DFT results

compound; space group; method; elastic constant C33 [GPa]; elastic constant C44 [GPa]; elastic constant C66 [GPa]; observed
pyrite CoS2; -; rev-vdW-DF2; 229; 76.0; 76.0; -
monticellite (CaMgSiO4); Pnma; r2SCAN+rVV10; 237; 65.6; 52.2; -
skutterudite CoAs3; Im-3; BEEF-vdW; 223; 73.8; 73.8; -
braunite Mn7SiO12; -; PBE+U; 262; 51.2; 19.6; -
rhombohedral PdCrO2; #166; BLYP; 423; 49.6; 61.6; -
hcp Dy; #194; rVV10; 87.4; 24.7; 25.0; C33 = 79 GPa (single crystal, 300 K), C44 = 24.3 GPa (single crystal), C66 = 26.4 GPa (hexagonal, single crystal, 4.2 K)
rock-salt HfC; Fm-3m; LAK; 532; 190; 190; C44 = 180 GPa (B1 NaCl, 298 K)
rock-salt LiBr; -; r2SCAN; 51.6; 22.4; 22.4; C44 = 19.1 GPa (single crystal, 298 K)
hexagonal Os; #194; revPBE+D3; 896; 279; 281; C33 = 819.9 GPa (single crystal, 300 K), C44 = 270 GPa (single crystal), C66 = 268 GPa (single crystal)
monoclinic Ca4GdO(BO3)3; #8; revPBE+D3; 153; 26.2; 50.1; -
C54 TiSi2; #70; B3LYP; 373; 75.6; 104; -
orthorhombic NaOsO3; #62; RPBE; 246; 67.9; 70.2; -
GaP; -; revPBE+D3; 135; 68.9; 68.9; C44 = 70 GPa
α-NbO2; #88; HSE06; 409; 95.2; 61.6; C33 = 388 GPa (low-temperature phase (distorted rutile), at low temperature), C44 = 94 GPa (295 K, ultrasonic velocities), C66 = 57 GPa (295 K, ultrasonic velocities)
cubic BaB6; #221; PBE; 383; 105; 105; -
rhombohedral Bi2Te3; R-3m; PBE; 9.2; 7.3; 20.2; C33 = 47.68 GPa (single crystal, 300 K), C44 = 27.38 GPa (single crystal, 300 K, sound velocity), C66 = 23.35 GPa (single crystal, 300 K, sound velocity)